Calculated properties

According to LDA, Mg2Zn3O5 (Cm) has a mean atomic volume of 11.6 Å3/atom.
According to rigid-ion Morse (force field), ordered Sn0.5Si0.25Ge0.25O2 (Immm) has a mean atomic volume of 10.4 Å3/atom.
At the vdW-DF2 level, ordered Sn0.25Ge0.25Si0.5O2 (C2) shows a mean atomic volume of 15.1 Å3/atom.
At the MACE-MPA-0 (machine-learned potential) level, ZnSiS3 (Cc) shows a mean atomic volume of 21.6 Å3/atom.
At the PBEsol level, ordered Al0.8Ga0.2As (Cm) shows a mean atomic volume of 22.9 Å3/atom.
According to PBEsol, TiTaGe2Si2 (F222) has a mean atomic volume of 14.8 Å3/atom.
According to PET-OMAD-S (machine-learned potential), HgZnSe2 (P3m1) has a mean atomic volume of 25.4 Å3/atom.
According to PBEsol, HfTaC2 (hafnium tantalum carbide) (P4/mmm) has a mean atomic volume of 11.5 Å3/atom.
At the PET-OMat-S (machine-learned potential) level, B2 CoAl (Pm-3m) shows a mean atomic volume of 11.6 Å3/atom.
According to PET-MAD-S 1.6 (machine-learned potential), MnP-type molybdenum monoarsenide (Pnma) has a mean atomic volume of 16.4 Å3/atom.
At the r2SCAN level, V2NbB3 (vanadium niobium boride) (P-3m1) shows a mean atomic volume of 10.6 Å3/atom.
At the r2SCAN level, lithium antimonate (LiSbO3) (R-3) shows a mean atomic volume of 11.2 Å3/atom. Experimentally, LiSbO3 (Pnna) has a volume of 10.78 Å³/atom (diffraction).